Within HSE06@PBE, a 2D sheet of ordered GaSe0.75S0.25 (space group Cm) (4 layers) (remark: doubtful) is found to have an electron affinity of 3.45 eV. ordered Mg0.75Zn0.25O(11-20) surface (space group R-3m) (7.5 Å film) was studied in DFT (PBEsol), where its electron affinity equals 3.28 eV. A 2D sheet of ordered Mo0.5W0.5S2 (space group C2/m) (3 layers) was studied in HSE06 hybrid DFT, where its electron affinity equals 4.07 eV. The (111) surface of PbF2 (space group Fm-3m) (6.9 Å film) was studied in HSE06 hybrid DFT, where its electron affinity equals 1.82 eV. Within HSEsol, wurtzite CuCl(10-10) surface (space group P63mc) (13.2 Å film) is found to have an electron affinity of 4.05 eV. A 2D sheet of ε-InSe (1 layer) was studied in DFT-LDA, where its electron affinity equals 4.73 eV. Measurements on InSe (layered, R3m) find an electron affinity of 4.45 eV (few layers). ordered SnS0.5Te0.5(11-20) surface (space group R-3m) (4.3 Å film) was studied in PW91, where its electron affinity equals 3.66 eV. Within HSE06@PBE, ordered Ga0.5Al0.5N(11-20) surface (space group P3m1) (9.4 Å film) is found to have an electron affinity of 3.09 eV.